Simulation summary

Experimentally, C22H14 (P-1) at ambient pressure has an optical gap of 1.78 eV (10 K, reflectance and transmission). Within SCAN+rVV10, C22H14 in P-1 (at 0.5 GPa) is found to have a calculated band gap E_g of 0.52 eV.
C8H14O4 in P1, triclinic (under biaxial strain of -1% in the (010) plane) was studied in HSE06+D3(BJ) (remark: doubtful: the cell may not be fully relaxed), where its calculated direct band gap equals 6.891 eV and its m_h* (harmonic average over directions) equals 3.333 m_0.
Within MS1, ZrGaCd2 in I4/mmm, tetragonal (remark: doubtful: it includes the strain energy of another functional's geometry) is found to have an E_f of -0.19 eV atom⁻¹.
manganese dichloride (MnCl2) in Cmc21, orthorhombic was studied in HSE06, where its magnetic moment equals 0.00 μB/atom.